formula	space group	case	lab value	functional	remark	static dielectric constant κ
trigonal magnesium arsenide	-	-2% biaxial strain in the (10-10) plane	-	GGA-PBEsol	doubtful	23
Mg3ZnO4	Pm-3m	-	-	DFT-LDA	-	12
Al1 Ga2 In3 P6	C222, orthorhombic	-	-	GGA-PBEsol	doubtful	13
CdCl2 (cadmium chloride)	Pnnm, orthorhombic	on the lattice of CaCl2	-	GGA-PBEsol	-	17
rock-salt calcium telluride	Fm-3m, cubic	-	-	GGA-PBE	-	13
Al4P3As	Cm	-	-	GGA-PBE	-	11
ordered AlP0.5As0.5	R3m, rhombohedral	on the lattice of Ga2PAs	-	GGA-PBE	-	11
Na3PaF8 (sodium octafluoroprotactinate(V))	I4/mmm, tetragonal	-1.2% uniaxial strain along [001]	-	GGA-PBEsol	-	7
defect chalcopyrite ZnGa2Se4	I-4	-1% biaxial strain in the (001) plane	-	GGA-PBEsol	-	11
rock-salt sodium bromide	-	-	static permittivity 6.4	GGA-PBEsol	-	6
SnSiO4	Cmmm	+1% biaxial strain in the (010) plane	-	GGA-PBEsol	-	13
rock-salt thallium chloride	Fm-3m, cubic	-	TlCl (phase not stated): static permittivity 31.9 (298 K, static field)	GGA-PBEsol	-	20
MgZn3O4	Pmm2	-1% biaxial strain in the (001) plane	-	GGA-PBEsol	doubtful	9
rock-salt rubidium iodide	-	-	static permittivity 4.91 (290 K)	r2SCAN meta-GGA	-	5
scheelite hafnium germanate	-	-	-	GGA-PBEsol	-	18
InAlO3	R3m	-2% biaxial strain in the (11-20) plane	-	GGA-PBEsol	-	10
A-lanthanum oxide	-	+2% uniaxial strain along [0001]	unstrained La2O3 (P-3m1): static permittivity 30 (approximate value)	GGA-PBE	-	32
ZrS2 (zirconium disulfide)	P-3m1, trigonal	-2.25% biaxial strain in the (0001) plane, other dimensions held	unstrained ZrS2 (CdI2 type, P-3m1): static permittivity 34.5 (in the basal plane, 298 K, from oscillator fit to reflectance, infrared reflectance)	PBE+D3(BJ)	-	39
O2 Sb1 Tl1	P4mm, tetragonal	-2.25% biaxial strain in the (001) plane	-	PBE+D3(BJ)	-	16
Al5 As3 Ga1 P3	P3m1, trigonal	+2% biaxial strain in the (0001) plane	-	GGA-PBEsol	doubtful	12
ordered Ga0.25Al0.75As	Amm2, orthorhombic	-1.5% uniaxial strain along [100]	-	GGA-PBEsol	doubtful: the k-mesh, or the interpolation on it, may be too coarse	12
Be1 Se1 Te1 Zn1	R3m, rhombohedral	-	-	GGA-PBEsol	doubtful	10
H6 Mg2 Os1	Fm-3m, cubic	-1.5% biaxial strain in the (111) plane	-	GGA-PBEsol	-	15
MoSeS	P-3m1	+3.6% biaxial strain in the (0001) plane	-	PBE+D3(BJ)	doubtful	15